Computed values

Calculations on K2ZnTe2 [Ibam] with vdW-DF2 yield a cell volume per atom of 38.6 Å³/atom.

Calculations on Z-phase TaCrN [P4/nmm] (-0.75% biaxial strain in the (001) plane) with AM05 yield a cell volume per atom of 10.7 Å³/atom.

With GGA-PBEsol, we obtain for Ir$_{7}$Sn [Fm-3m, No. 225] a cell volume per atom of 14.6 Å³/atom.

Calculations on Pt2SeS [Fmmm] (-0.75% uniaxial strain along [100]) with PET-OMAD-S (machine-learned potential) yield a cell volume per atom of 19.7 Å³/atom.

With GGA-PBEsol, we obtain for Rh2PdAl3 [P4/mmm] a cell volume per atom of 13.5 Å³/atom.

With MS-PBEl, we obtain for α-titanium (+1% uniaxial strain along [0001]) a cell volume per atom of 17.5 Å³/atom. Experiment gives unstrained Ti (P63/mmc) a volume of 17.64 Å³/atom (diffraction).

With r²SCAN, we obtain for spinel magnesium orthogermanate (+1.5% uniaxial strain along [001]) a cell volume per atom of 10.1 Å³/atom. Experimentally, unstrained Mg2GeO4 (Fd-3m) has a volume of 10.01 Å³/atom (diffraction).

Calculations on Y2Ti2GeSi [P4mm] with PET-OMat-S (machine-learned potential) yield a cell volume per atom of 20.8 Å³/atom.

Calculations on HfTiSe4 [P2/m] (+1% biaxial strain in the (100) plane) with optB88-vdW yield a cell volume per atom of 24.5 Å³/atom.

With GGA-PBEsol, we obtain for pseudobrookite-type Sc$_{2}$TiO$_{5}$ a cell volume per atom of 12.3 Å³/atom.

Calculations on TiSnSSe$_{3}$ [Cm, No. 8] with r2SCAN+D3(BJ) (remark: doubtful) yield a cell volume per atom of 23.5 Å³/atom.

With r²SCAN, we obtain for Ba$_{2}$SH$_{2}$ [P-3m1, No. 164] a cell volume per atom of 25.9 Å³/atom.